DFT results

Compound	Symmetry	System	Theory	Bulk modulus [GPa]	observed
euclase (BeAlSiO4(OH))	-	-	PBE+D3	146	bulk modulus = 159 GPa (euclase, single crystal, isothermal, pressure derivative assumed 4, static compression)
dimorphite (tetraarsenic trisulfide)	Pnma, #62	-	r2SCAN0	5	bulk modulus = 17 GPa (dimorphite, isothermal, static compression)
rock-salt KCl	Fm-3m	-	HSE	17	bulk modulus = 18.2 GPa (single crystal, 295 K, from single-crystal elastic constants)
rock-salt lead monoselenide	Fm-3m, #225	-	r2SCAN+D3	54	bulk modulus = 54.1 GPa
iron(III) oxychloride	Pmmn, #59	-	optB86b-vdW, under hydrostatic pressure	30	bulk modulus = 45 GPa (FeOCl type, 6 K, XRD equation of state)
LiCrGe2O6 pyroxene	-	-	r2SCAN+D4	113	-
Bi12GeO20	I23	-	HSE	57	bulk modulus = 63 GPa (powder, synchrotron X-ray diffraction under pressure)
Eu3Fe5O12	Ia-3d	-	RPBE	116	bulk modulus = 155 GPa (garnet, single crystal, 298 K, from single-crystal stiffnesses)
Ti3GeC2	P63/mmc	-	AM05	191	bulk modulus = 169 GPa (sound velocities)
B2 thallium monochloride	-	-	r2SCANh	28	bulk modulus = 23.8 GPa
Be4Si2O7(OH)2	Cmc21	-	r2SCAN, Reuss's bound at 300 K	74	bulk modulus = 70 GPa (bertrandite, single crystal, isothermal, static compression)
half-Heusler LaPdBi	-	-	r2SCAN+D4	78	-
Bi2Ge3O9	P6_3/m, #176	-	HSE06+D3	53	-
AlB2-type MgB2	P6/mmm	-	vdW-DF2	141	bulk modulus = 143.9 GPa (ceramic, resonant ultrasound spectroscopy)
AlB2-type scandium diboride	-	-	HSE	201	bulk modulus = 196 GPa (powder, high-pressure X-ray diffraction)
szomolnokite (FeSO4·H2O)	C2/c, #15	-	B3LYP	46	bulk modulus = 45.2 GPa (high-pressure XRD)
otavite (cadmium(II) carbonate)	R-3c, #167	-	BEEF-vdW, Reuss's bound, as under hydrostatic pressure	80	bulk modulus = 98 GPa (powder, 295 K, X-ray P-V data to 7.3 GPa)
CsCl-type CsI	Pm-3m	-	LDA	17	bulk modulus = 12.5 GPa (CsCl type, 300 K, adiabatic, from measured single-crystal constants, ultrasonic pulse)
alpha-trimagnesium dibismuthide	-	-	LAK	35	bulk modulus = 38.4 GPa (resonant ultrasound spectroscopy)
caesium silver bismuth bromide	Fm-3m, #225	on the r2SCAN+rVV10 structure	RPA	26	bulk modulus = 27.3 GPa
Ni3V2O8	Cmce	-	optB88-vdW	136	bulk modulus = 139 GPa (orthorhombic kagome staircase, 298 K, third-order Birch-Murnaghan fit, synchrotron X-ray diffraction)
manganese(II) aluminate spinel	Fd-3m, #227	-	LDA	209	bulk modulus = 200 GPa (single crystal, Brillouin scattering)
η-Ti4Ni2O	-	-	vdW-DF-cx	184	-
dioptase (CuSiO3·H2O)	-	-	GGA-PBE	88	-